crystal; symmetry; case; functional; result; expt.
stillwellite-type PbBPO₅; -; -; HSE06 hybrid DFT; "lattice constant a 6.953 Å; c-axis length 6.882 Å"; a = 6.91, c = 6.871 Å (X-ray diffraction)
Pt₂PdSrO₆; #65; Ni incorporated on the Pd sublattice, 1 in 4; r2SCAN meta-GGA; "lattice constant a 7.321 Å; b lattice parameter 10.34 Å; c-axis length 3.219 Å; average nearest-neighbor distance at the 4-coordinate dopant site 1.911 Å; atomic volume change ΔΩ/Ω_0 -1.018 %"; -
GaZn₂AuCa; #42; -; r2SCAN meta-GGA; "lattice constant a 5.956 Å; b lattice parameter 5.969 Å; c-axis length 10.94 Å; volumetric mass density 7.474 g/cm³; average nearest-neighbour interatomic distance 2.661 Å; average distance d_avg from Zn to the 8 nearest atoms 2.778 Å"; -
NiCu₃Te₄; #215; P incorporated on the Te sublattice, 1 in 16; r2SCAN meta-GGA; "lattice constant a 5.742 Å; average nearest-neighbor distance at the 4-coordinate dopant site 2.196 Å; atomic volume change ΔΩ/Ω_0 -1.611 %"; -
AlMn₄W; #216; Fe incorporated on the Mn sublattice, 1 in 16; DFT (PBEsol); "lattice constant a 6.573 Å; average nearest-neighbor distance at the 6-coordinate dopant site 2.332 Å; atomic volume change ΔΩ/Ω_0 0.055 %"; -
Sc2TiRu3Si3; Cm; Ni substituting for Si (next to 3 Ru, 4 Sc and 2 Ti), 1 in 9; r2SCAN meta-GGA; "lattice constant a 6.884 Å; b lattice parameter 11.85 Å; c-axis length 3.263 Å; average nearest-neighbor distance at the 9-coordinate dopant site 2.610 Å; atomic volume change ΔΩ/Ω_0 -0.684 %"; -
D024 Pt₃Ti; -; Hf incorporated on the Pt sublattice (site 1 of 2), 1 in 24; r2SCAN meta-GGA; "lattice constant a 5.559 Å; c-axis length 9.125 Å; average nearest-neighbor distance at the 12-coordinate dopant site 2.815 Å; atomic volume change ΔΩ/Ω_0 1.216 %"; -
hcp Ag; P63/mmc; Li substituting for Ag, 6.25% Li; r2SCAN meta-GGA; "lattice constant a 2.892 Å; c-axis length 4.739 Å; average nearest-neighbor distance at the 12-coordinate dopant site 2.880 Å; atomic volume change ΔΩ/Ω_0 -1.024 %"; -
K3OI; Pm-3m; -; DFT (PBEsol); lattice constant a 5.242 Å; a = 5.283 Å (diffraction structure determination)
ReMo₃S₄Se₄; #156; I incorporated on the Se sublattice (site 3 of 4), 1 in 12; r²SCAN+D3(BJ); "lattice constant a 3.243 Å; c-axis length 25.35 Å; average nearest-neighbor distance at the 3-coordinate dopant site 2.799 Å; atomic volume change ΔΩ/Ω_0 1.274 %"; -
Al₂In₅As₄Sb₃; #8; -; r2SCAN meta-GGA; "lattice constant a 7.572 Å; b lattice parameter 4.372 Å; c-axis length 25.20 Å"; -
HgRb₂O₂; #139; -; HSE06 hybrid DFT; "lattice constant a 4.181 Å; c-axis length 14.29 Å; volumetric mass density 5.366 g/cm³; average nearest-neighbour interatomic distance 2.290 Å; minimum atomic pair distance r_min 1.958 Å"; a = 4.139, c = 14.239 Å (diffraction)
Ti₃ZrHf₂N₆; #8; Bi incorporated on the Ti sublattice (site 3 of 3), 11.1% Bi; r2SCAN meta-GGA; "lattice constant a 13.79 Å; b lattice parameter 3.159 Å; c-axis length 6.332 Å; average nearest-neighbor distance at the 6-coordinate dopant site 2.355 Å; atomic volume change ΔΩ/Ω_0 3.866 %"; -
TaAu4; C2/m; -; r2SCAN meta-GGA; "lattice constant a 9.041 Å; b lattice parameter 4.232 Å; c-axis length 6.385 Å"; -
Pb3TiSn2O9; P3m1; -; r2SCAN meta-GGA; "lattice constant a 5.719 Å; c-axis length 7.064 Å"; -
Zn₅Cd₂S₅Se₂; #160; Sb incorporated on the Se sublattice (next to 1 Cd and 3 Zn), 12.5% Sb; r2SCAN meta-GGA; "lattice constant a 3.956 Å; c-axis length 68.87 Å; average nearest-neighbor distance at the 4-coordinate dopant site 2.612 Å; atomic volume change ΔΩ/Ω_0 0.786 %"; -
ordered Sc₀.₆₂₅Al₀.₃₇₅N; #47; C incorporated on the N sublattice (site 5 of 5), 12.5% C; r2SCAN meta-GGA; "lattice constant a 3.035 Å; b lattice parameter 4.428 Å; c-axis length 12.39 Å; average nearest-neighbor distance at the 6-coordinate dopant site 2.271 Å; atomic volume change ΔΩ/Ω_0 1.520 %"; -
Ga3Al2N4P; Cm; -; r2SCAN meta-GGA; "lattice constant a 5.649 Å; b lattice parameter 3.261 Å; c-axis length 13.71 Å"; -
Ni₃Pt₂Fe₂; #139; Zn incorporated on the Pt sublattice, 1 in 10; r2SCAN meta-GGA; "lattice constant a 2.632 Å; c-axis length 25.15 Å; average nearest-neighbor distance at the 12-coordinate dopant site 2.639 Å; atomic volume change ΔΩ/Ω_0 -0.605 %"; -
Sn₂Mg₂Ca₂Ba; #166; Zn incorporated on the Mg sublattice, 1 in 8; r2SCAN meta-GGA; "lattice constant a 5.060 Å; c-axis length 29.21 Å; average nearest-neighbor distance at the 6-coordinate dopant site 3.037 Å; atomic volume change ΔΩ/Ω_0 -0.882 %"; -
YF₃; #165; Ca incorporated on the Y sublattice, 1 in 6; r2SCAN meta-GGA; "lattice constant a 6.809 Å; c-axis length 6.964 Å; average nearest-neighbor distance at the 9-coordinate dopant site 2.418 Å; atomic volume change ΔΩ/Ω_0 1.330 %"; -
AlCo₄Nb; #216; vanadium incorporated on the Nb sublattice, 1 in 4; DFT (PBEsol); "lattice constant a 6.535 Å; average nearest-neighbor distance at the 16-coordinate dopant site 2.707 Å; atomic volume change ΔΩ/Ω_0 -0.987 %"; -
Cu₂Ni₂Co; #164; -; r2SCAN meta-GGA; "lattice constant a 2.478 Å; c-axis length 10.25 Å; volumetric mass density 9.246 g/cm³; average nearest-neighbour interatomic distance 2.465 Å; minimum atomic pair distance r_min 2.456 Å"; -
AlFeGe; #131; Cu incorporated on the Fe sublattice, 1 in 8; r2SCAN meta-GGA; "lattice constant a 4.066 Å; c-axis length 5.312 Å; average nearest-neighbor distance at the 10-coordinate dopant site 2.511 Å; atomic volume change ΔΩ/Ω_0 1.524 %"; -